lanthanum selenite (La₂(SeO₃)₃) (space group No. 2)
functional: DFT-r2SCAN
rigidity modulus: 26 GPa
Young's modulus: 66 GPa

BiNbO4 (space group P2/c), (010) surface
functional: DFT-r2SCAN
γ_surf: 0.55 J/m2

Cu₂ZnSiTe₃S (space group No. 8)
functional: DFT-HSE06
theoretical minimum direct band gap: 1.26 eV
theoretical E_gap with SO coupling: 1.01 eV

Ga3VO7 (space group R3m)
functional: DFT-r2SCAN
rigidity modulus: 58 GPa
Young's modulus: 155 GPa

germania (GeO₂) (space group No. 141)
functional: DFT-HSE06
theoretical E_gap: 4.49 eV
measured: GeO2 (rutile, P42/mnm): band gap 4.68 eV (10 K, optical absorption)

wurtzite manganese(II) oxide
functional: DFT-r2SCAN
net magnetization: 0.00 μ_B/atom

Re₃B (space group No. 63)
functional: DFT-r2SCAN
atomic volume: 12.3 Å3/atom
measured: volume 12.21 Å³/atom (diffraction)

KMgInS3 (space group Cmcm)
functional: vdW-DF3-opt2
atomic volume: 24.7 Å3/atom

Rb₂YScS₄ (space group No. 166)
functional: DFT-r2SCAN
net magnetization: 0.00 μ_B/atom

Na12MgZn12In4Ge16 (space group I-43m)
functional: DFT-r2SCAN
net magnetization: 0.00 μ_B/atom

Sr₂LaO₃ (space group No. 164)
functional: DFT-r2SCAN
ρ: 5.87 g/cm^3
formation energy with respect to competing phases: 52 meV per atom
N(EF): 0.23 per eV per atom

W₂SiS₆ (space group No. 164)
functional: G0W0@r²SCAN (with r²SCAN's spin-orbit coupling added)
theoretical direct bandgap Eg,dir (G0W0 with SOC): 1.80 eV
theoretical Eg,dir − Eg (G0W0+SOC): 0.55 eV

TiWO5 (space group P21/c)
functional: r²SCAN+U, of the electrons alone, at long wavelengths
double refraction: 0.211
n: 2.418

2H-silicon carbide, temperature: 300, grain: 20
functional: DFT-r2SCAN
phonon thermal conductivity along the c axis at 300 K from r2SCAN Boltzmann transport calculations: 428.95 W m-1 K-1
measured: SiC (6H, P63mc): thermal conductivity 273 W/(m K) (single crystal, along c, 300 K, semi-insulating)

AuGaTe₂ (space group No. 122)
functional: DFT-r2SCAN
ΔHf: -0.27 eV/atom

Hf5Ge3C (space group P63/mcm)
functional: DFT-r2SCAN
ρ: 12.17 g/cm^3
formation energy with respect to competing phases: -20 meV per atom
energy of cohesion: 6.53 eV/atom
N(EF): 0.51 per eV per atom